First-principles data

crystal; space group; system; experiment; method; result
NiTi₃S₆; P3̄1c, trigonal; -; -; DFT-r2SCAN; ΔHf -1.40 eV atom⁻¹
SrMo₂O₄; P2₁/m, monoclinic; -; -; DFT-r2SCAN; volume per atom 12.5 Å³ per atom
Zr₆FeSb; Fm3̄m, cubic; -; -; DFT-PBE; ΔHf -0.18 eV atom⁻¹
Ba₅Mn₆C₂P₆; I4/mmm, tetragonal; -; -; DFT-r2SCAN; net magnetization 0.00 μB per atom
Sm₂Ti₂O₅S₂; I4/mmm, tetragonal; -; volume 15.22 Å³/atom (diffraction); DFT-PBE; volume per atom 15.5 Å³ per atom
Ba₃SrTa₂O₉; P3̄m1, trigonal; spin-restricted; -; DFT-PBE; bulk modulus K 89 GPa
Sr₇NbSi₂N₉; P2₁/m, monoclinic; -; -; DFT-r2SCAN; ΔHf -1.24 eV atom⁻¹
Pb3WO6; Cmc21; -; -; DFT-PBE; "ρ_calc 7.25 g cm⁻³; E_coh 5.20 eV atom⁻¹"